Calculated properties

[HSEsol] primitive-mixed CuAu CZTS, biaxial ε∥ = -3.6%, (001) plane: V/N = 18.9 Å3/atom [expt.: unstrained Cu2ZnSnS4 (I-4): volume = 20.02 Å³/atom (293 K, diffraction)]
[rVV10] Hf4PtS6Se4 (P3m1, No. 156): directional harmonic mean hole mass ⟨1/mh*⟩⁻¹ = 2.065 m0
[DFT (r2SCAN)] fluorite-type PtGa2 (Fm-3m), -1% uniaxial strain along [001]: mean density of states in a window of roughly ±0.2 eV centred on EF = 0.354 states/eV per atom, average vF = 11.30 10⁵ m/s, ħω_p (directional average) = 8.486 eV, in-plane Drude plasma frequency = 8.554 eV, intraband plasma energy for polarisation parallel to the c axis = 8.348 eV, direction-averaged ρλ = 8.132 10⁻¹⁶ Ω m²
[DFT (PBEsol)] Sr5S4Se (C2/m) (remark: without LO-TO splitting): ω_max(Γ) = 237 cm-1
[DFT (PBEsol)] CaAlSnH (P3m1) (remark: doubtful): ε(0) = 27.2
[DFT (PBEsol)] In5PAs4 (I-4): V/N = 27.6 Å3/atom
[SOGGA] ceria (cerium dioxide) (Fm-3m, No. 225): V/N = 13.0 Å3/atom [expt.: volume = 13.18 Å³/atom (298 K, diffraction)]
[r²SCAN+SOC] CdSn (Pm-3m, No. 221) (remark: doubtful): average vF = 12.38 10⁵ m/s
[SevenNet-l3i5 (machine-learned potential)] F6NbTi (Fm-3m, No. 225): G_VRH = 25.47 GPa, VRH-averaged elastic modulus E = 70.60 GPa, elastic stiffness constant C11 = 229.6 GPa, elastic stiffness constant C12 = 40.21 GPa, elastic stiffness constant C44 = 5.94 GPa, Poisson's ratio νH in the Hill approximation = 0.386
[vdW-DF3-opt2] Au5Pt3 (P4/mmm): V/N = 16.6 Å3/atom
[MACE-MPA-0 (machine-learned potential)] L12 NiPt3 (Pm-3m, No. 221), +2.25% [110]/[001] shear strain: min. optical phonon freq. at Γ (imag. as negative) = 107.0 cm-1
[DFT (r2SCAN)] Y3GaN (Pm-3m): V/N = 21.3 Å3/atom
[r²SCANh] ordered Ba0.5Sr0.5SeO3 (R-3, No. 148): computed min. direct gap = 5.775 eV
[r²SCAN+D3(BJ)] Cd2GaNaS2Se2 (Fmm2, No. 42): V/N = 25.4 Å3/atom
[DFT (LDA)] CdF4In2 (I4/mmm, No. 139): formation energy = -2.05 eV/atom
[r²SCAN+D3(BJ)-ATM] MnP-type platinum monogermanide (Pnma, No. 62), biaxial ε∥ = +1.5%, (001) plane: V/N = 16.5 Å3/atom [expt.: unstrained PtGe (Pnma): volume = 16.08 Å³/atom (diffraction)]